monoclinic Cd2Cu2Ba2O5 [C2/m, no. 12]
functional: GAM
calculated smallest direct gap: 0.597 eV

tetragonal SiGe4C3 [I-42m, no. 121], ε_biax = +4.5% in the (100) plane
functional: DFT (PBEsol)
remark: doubtful: the gap is so narrow that the bands may be crossed or inverted
calculated smallest direct gap: 0.102 eV

trigonal ZrZnF6 [P-31c, no. 163]
functional: DD-RSH-CAM
calculated smallest direct gap: 12.81 eV

rhombohedral Zr3HfY4O14 [R-3m, no. 166], ε_biax = -1.5% in the (0001) plane
functional: WC
calculated smallest direct gap: 2.803 eV

orthorhombic ordered Ge0.5Si0.5O2 [Fdd2, no. 43], uniaxially strained by +1.5% along [001]
functional: AM05
calculated smallest direct gap: 4.534 eV

scheelite-type MoCaO4 [I4_1/a, no. 88]
functional: DFT (PBEsol)
calculated smallest direct gap: 3.383 eV
experiment: band gap = 4.5 eV (tetragonal scheelite, single crystal, optical absorption)

orthorhombic AlIn3P2Sb2 [Amm2, no. 38], uniaxially strained by +1% along [100]
functional: PBE0
calculated smallest direct gap: 1.258 eV

triclinic C6H12N2S4 [P-1, no. 2]
functional: HISS
calculated smallest direct gap: 1.627 eV

GaAl3BP5 [R3m]
functional: DFT (PBEsol)
calculated smallest direct gap: 0.966 eV

monoclinic SnSrSb2O8 [C2/m, no. 12]
functional: GW (G₀W₀@r²SCAN)
calculated smallest direct gap: 3.929 eV

monoclinic PtSi2O4 [P2_1/c, no. 14]
functional: hybrid DFT (HSE06)
calculated smallest direct gap: 2.188 eV
median energy of the optical transitions: 8.480 eV

tetragonal InPd2Zr2P [I-42d, no. 122]
functional: DD-r²SCANH
calculated smallest direct gap: 0.745 eV